TeSe5 (space group No. 5)
functional: r2SCAN
computed E_gap: 0.46 eV

Ba2BiNbO6 (space group No. 12)
functional: HSE06
computed largest spacing between adjacent energy levels near the Fermi level: 3.094 eV
computed E_LUMO − E_HOMO: 3.094 eV
lab value: Ba2BiNbO6 (double perovskite, R-3): band gap 2.8 eV (film, 300 K, UV-vis-NIR absorption)

Nb2Te (space group C2/m), (001) surface, 9.5 Å film
functional: r2SCAN
surface energy per unit area: 0.39 J m⁻²

MnAlSi (space group No. 129)
functional: r2SCAN
remark: doubtful
elastic stiffness constant C44: 72.73 GPa
ν_VRH: 0.246
polycrystalline longitudinal elastic wave velocity vl: 7.467 km/s
aggregate shear-wave velocity VS: 4.334 km/s
Debye temperature from elastic constants: 595.3 K

SrCaNI (space group No. 166), (11-20) face, t_film = 5.8 Å
functional: PBEsol
E_vac − E_VBM: 3.01 eV

Ta8Ir (space group I4/mmm), neutral Ta vacancy (8-fold site), 27-atom cell
functional: PBEsol
average DOS within approximately ±0.4 eV of the Fermi level: 0.890 states/eV per atom

CoTeS (space group No. 156)
functional: r²SCAN+rVV10
V/N: 18.8 Å^3/atom

La2NiSn4 (space group No. 38), (110) face, t_film = 8.0 Å
functional: HSE12s
average DOS within approximately ±0.2 eV of the Fermi level: 0.524 states/eV per atom

C3N2H4I (space group C2/m), sheet, 2 layers
functional: r²SCAN+D3(BJ)
electron effective mass m*: 5.71 m0

1T-vanadium disulfide, Ta on the vanadium site, site fraction 1/9
functional: PBEsol+DMFT
max. long-lived d moment (PM state): 0.584 Bohr magnetons
maximum short-time (τ = 0) d-shell moment: 1.867 Bohr magnetons

ScVIr6 (space group P4/mmm)
functional: r2SCAN
average DOS within approximately ±0.4 eV of the Fermi level: 0.753 states/eV per atom
ΔE_mix vs. Pm-3m VIr3 and Pm-3m ScIr3: -14.78 meV atom⁻¹

corundum-type indium oxide (space group No. 167), Ir on the In site, site fraction 1/12
functional: r2SCAN
cell spin magnetic moment: 0.062 Bohr magnetons
maximum local spin moment: 0.037 Bohr magnetons

Nb2TiVS5O3 (space group No. 8)
functional: PBEsol
V/N: 16.2 Å^3/atom

FrLuO2 (space group P63/mmc), neutral Fr vacancy, 32-atom cell
functional: rMS-RPBEl
remark: doubtful: the moment doesn't fit the electron count, so bands are partly filled on this k-mesh
computed largest spacing between adjacent energy levels near the Fermi level: 2.804 eV
computed E_LUMO − E_HOMO: 0.000 eV

Hf4GeSi (space group No. 97), (100) face, t_film = 9.8 Å
functional: PBEsol
average DOS within approximately ±0.2 eV of the Fermi level: 0.708 states/eV per atom

Co2Pt2Ni3 (space group No. 139)
functional: PET-OMat-S (machine-learned potential)
lowest q = 0 optical phonon frequency ν_opt (minus sign if imaginary): 67.23 cm⁻¹

Ti6WIr5 (space group No. 65), (010) face, t_film = 19.3 Å
functional: r2SCAN
average nearest-neighbor distance ⟨dNN⟩: 2.640 Å
vertical distance between the film's topmost and bottommost nuclei: 17.55 Å
minimum distance between any two atoms: 2.523 Å

tetragonal tungsten trioxide (space group No. 130), Bi on the W site, site fraction 1/8
functional: r2SCAN
substitution energy E_sub: 8.46 eV

Sc3RuPd2 (space group P4/mmm)
functional: PET-OMAD-S (machine-learned potential)
enthalpy of formation: -0.83 eV per atom

RhCu3 (space group No. 139), (100) face, t_film = 7.3 Å
functional: PET-OMat-S (machine-learned potential)
surface energy per unit area: 1.74 J m⁻²

wolframite-type MgMoO4 (space group P2/c), (010) surface, 11.4 Å film
functional: PBEsol
E_vac − E_VBM: 6.88 eV

Ba2PbSc4O9 (space group R-3m)
functional: PBEsol
V/N: 14.0 Å^3/atom

MgZn2S3 (space group Cmc21), (100) surface, 5.8 Å film
functional: HSE06
computed minimum direct band gap: 4.220 eV

In2Al6P5As3 (space group No. 156), neutral In vacancy (next to 4 P), 64-atom simulation cell
functional: MS1
maximum local spin moment: 0.320 Bohr magnetons

Al2AsSb (space group No. 156), neutral As vacancy (site 1 of 2), 32-atom supercell, referenced to the pure elements
functional: r2SCAN
defect formation energy: 4.18 eV

Ti3Zn2N (space group No. 213), (001) face, t_film = 6.8 Å
functional: PBEsol
workfunction: 3.78 eV

La2RhSi3 (space group No. 191), Ga on the Si site, site fraction 1/12
functional: optB88-vdW
average DOS within approximately ±0.4 eV of the Fermi level: 0.495 states/eV per atom

Sn3SiGe4C8 (space group No. 42)
functional: PBEsol
polycrystalline longitudinal elastic wave velocity vl: 7.363 km/s
aggregate shear-wave velocity VS: 4.485 km/s
Debye temperature from elastic constants: 625.9 K

Hf3SiC (space group No. 63), neutral O interstitial, 30-atom simulation cell
functional: HSE06
average DOS within approximately ±0.4 eV of the Fermi level: 0.378 states/eV per atom

Hf3V3Ag4 (space group No. 38)
functional: MACE-MPA-0 (machine-learned potential)
aggregate shear-wave velocity VS: 1.693 km/s
Debye temperature from elastic constants: 217.6 K

Mg3ZrCu4 (space group No. 166)
functional: EAM (force field)
elastic stiffness constant C44: 25.10 GPa
ν_VRH: 0.367
polycrystalline longitudinal elastic wave velocity vl: 4.838 km/s
aggregate shear-wave velocity VS: 2.216 km/s
Debye temperature from elastic constants: 288.7 K

Cs2CdSnTe4 (space group No. 121)
functional: PBEsol
direction-averaged hole mass mh (harmonic mean): 0.472 m0